Computed values

formula	symmetry	case	experiment	method	remark	result
HfTiC	R3m	-0.5% biaxial strain in the (0001) plane	-	MACE-MPA-0 (machine-learned potential)	-	cell volume per atom 14.6 Å^3/atom
hcp magnesium	No. 194	P = 1.5 GPa	-	PW91	-	mean Fermi speed 9.931 10⁵ m/s
Pb2ZrTiO6	P4mm	-	-	DFT (r2SCAN)	-	density 7.822 g/cm3; ⟨d_NN⟩ 2.035 angstrom; lattice parameter along the a axis 5.646 angstrom; unit cell dimension c 4.326 angstrom; shortest interatomic distance involving Pb 2.515 angstrom
Eu2Os3Ga10	P4/mbm	-	-	PBE+U	-	cell volume per atom 17.8 Å^3/atom
CsSc3Au2Te6	C2/m	+1.5% uniaxial strain along [010], other dimensions held	-	SevenNet-0 (machine-learned potential)	-	strain energy 0.948 meV/atom; stress along the uniaxial loading direction (positive for tension) 0.643 GPa
Pb5Sn3Si4	No. 156	-	-	DFT (PBEsol)	-	formation energy per atom 0.32 eV/atom
zircon-type YAsO4	I41/amd	-	volume 12.40 Å³/atom (diffraction)	MACE-MPA-0 (machine-learned potential)	-	cell volume per atom 13.7 Å^3/atom
ScSbCo2O6	No. 146	-	-	PBE+U	-	maximum local spin moment 2.700 Bohr magnetons
IrCo3Si4	No. 146	-	-	DFT (r2SCAN)	doubtful: it includes the strain energy of another functional's geometry	formation energy per atom -0.51 eV/atom
TiTaGe2Si2	No. 22	-	-	DFT (PBE)	-	formation energy per atom -0.40 eV/atom
TaMoS2Te2	P-6m2	-	-	rev-vdW-DF2	-	near-Fermi-level density of states (DOS, window half-width ≈ 0.2 eV) 0.584 states/eV per atom
rhombohedral barium titanate	-	+3% (0001) biaxial strain, out-of-plane dimension fixed	unstrained BaTiO3 (tetragonal, P4mm): smallest direct gap 3.05 eV (single crystal, 298 K, from k^2 extrapolation, optical absorption edge)	hybrid DFT (HSE06)	-	calculated direct band gap 4.812 eV
L12 Ni3Fe	No. 221	biaxially strained by -2% in the (001) plane	unstrained Ni3Fe (Cu3Au type, Pm-3m): saturation moment per atom 1.2 μB (0 K, ordered state)	DFT (PBEsol)	-	net magnetization 1.16 μB per atom
PbZnSeTe	R3m	-	-	DFT (PBEsol)	-	formation energy per atom -0.31 eV/atom
Ti2ZrN3	No. 164	ordered, space group P3m1, 33% unlike pairs	-	PET-OMat-S (machine-learned potential)	-	cell volume per atom 10.5 Å^3/atom
W3HfC4	No. 215	-	-	DFT (PBE)	-	formation energy per atom 0.22 eV/atom